DFT results

compound & symmetry & functional & result & lab value \\
\hline
PtSeS & P3m1 & r2SCAN & theoretical smallest valence-to-conduction band separation at the same k-point 1.06 eV & - \\
BeNiF6 & R-3 & HSE06 & theoretical smallest valence-to-conduction band separation at the same k-point 3.75 eV; theoretical density 4.00 g/cm3 & - \\
RbY(TeO3)2 & P21/c & HSE06 & theoretical smallest valence-to-conduction band separation at the same k-point 4.75 eV & - \\
Na$_2$CaTiS$_4$ & P2 & r2SCAN & theoretical smallest valence-to-conduction band separation at the same k-point 1.41 eV & - \\
MnBr$_3$ & R3 & HSE06 & theoretical smallest valence-to-conduction band separation at the same k-point 0.81 eV & - \\
CuBr & P4/nmm & HSE06 & theoretical smallest valence-to-conduction band separation at the same k-point 2.61 eV & CuBr (F-43m): band gap = 3.08 eV \\
YAu$_3$F$_6$ & P$\bar{3}$1m & HSE06 & theoretical smallest valence-to-conduction band separation at the same k-point 2.39 eV & - \\
BaBiO2Cl & Cmcm & HSE06 & theoretical smallest valence-to-conduction band separation at the same k-point 4.36 eV & band gap = 3.71 eV (powder, UV-vis diffuse reflectance) \\
LiCdScF$_6$ & P$\bar{3}$1c & r2SCAN & theoretical smallest valence-to-conduction band separation at the same k-point 6.33 eV & - \\
(POBr$_3$)(Br$_2$)$_3$ & P6$_3$ & HSE06 & theoretical smallest valence-to-conduction band separation at the same k-point 3.03 eV & - \\
Zn$_2$InGaO$_5$ & P6$_3$/mmc & HSE06 & theoretical smallest valence-to-conduction band separation at the same k-point 3.07 eV; theoretical density 6.21 g/cm3; decomposition energy ΔE$_d$ (compound minus competing phases) 13 meV/atom & band gap = 3.23 eV (powder, optical gap) \\
Pb$_2$InNbO$_6$ & Amm2 & HSE06 & theoretical smallest valence-to-conduction band separation at the same k-point 4.02 eV; theoretical density 8.18 g/cm3 & - \\
HgBr & I4/mmm & HSE06 & theoretical smallest valence-to-conduction band separation at the same k-point 3.41 eV & - \\
Cu$_2$SiSeS$_2$ & Imm2 & HSE06 & theoretical smallest valence-to-conduction band separation at the same k-point 1.33 eV & - \\
Ge$_3$F$_8$ & C2/m & r2SCAN & theoretical smallest valence-to-conduction band separation at the same k-point 4.90 eV & - \\
Al$_4$Sb$_2$O$_9$ & R$\bar{3}$ & HSE06 & theoretical smallest valence-to-conduction band separation at the same k-point 5.00 eV; theoretical band-gap energy (incl. SOC) 4.27 eV & - \\
KOCN & Pbcm & HSE06 & theoretical smallest valence-to-conduction band separation at the same k-point 6.33 eV & - \\
Cs2LiAlSb2 & Ibam & r2SCAN+rVV10 & theoretical smallest valence-to-conduction band separation at the same k-point 1.40 eV & - \\
NbS$_2$Cl$_2$ & C2/m & optB86b-vdW & theoretical smallest valence-to-conduction band separation at the same k-point 1.34 eV & - \\
Y(NH2)3 & P63 & HSE06 & theoretical smallest valence-to-conduction band separation at the same k-point 3.95 eV & - \\
LiHCl2 & Pmn21 & HSE06 & theoretical smallest valence-to-conduction band separation at the same k-point 7.03 eV; theoretical density 1.65 g/cm3 & - \\
Li2LuYO4 & P4/mmm & r2SCAN & theoretical smallest valence-to-conduction band separation at the same k-point 1.59 eV & - \\
K$_3$AuGe$_4$ & Pmmn & HSE06 & theoretical smallest valence-to-conduction band separation at the same k-point 1.32 eV & - \\
AcN & P63mc & HSE06 & theoretical smallest valence-to-conduction band separation at the same k-point 1.57 eV; theoretical density 8.10 g/cm3 & - \\
Mg$_4$ScPS$_4$ & Cmmm & HSE06 & theoretical smallest valence-to-conduction band separation at the same k-point 0.98 eV; theoretical density 2.79 g/cm3; decomposition energy ΔE$_d$ (compound minus competing phases) 34 meV/atom & - \\
Al$_6$B$_{19}$O$_{30}$N$_5$ & Cm & HSE06 & theoretical smallest valence-to-conduction band separation at the same k-point 9.06 eV & - \\
NaMgAs & P6$_3$mc & HSE06 & theoretical smallest valence-to-conduction band separation at the same k-point 1.40 eV & - \\
Sc2Se3 & P-31m & HSE06 & theoretical smallest valence-to-conduction band separation at the same k-point 1.61 eV & Sc2Se3 (Fddd): band gap = 2.13 eV \\
SnPSeS$_2$ & Pc & HSE06 & theoretical smallest valence-to-conduction band separation at the same k-point 2.40 eV; theoretical band-gap energy (incl. SOC) 2.18 eV & - \\
K$_2$PdH$_4$ & I4/mmm & r2SCAN+rVV10 & theoretical smallest valence-to-conduction band separation at the same k-point 3.00 eV & - \\
MgTiCl$_6$ & R3 & r2SCAN+rVV10 & theoretical smallest valence-to-conduction band separation at the same k-point 2.45 eV & - \\
CdClF & P4/nmm & HSE06 & theoretical smallest valence-to-conduction band separation at the same k-point 4.07 eV & - \\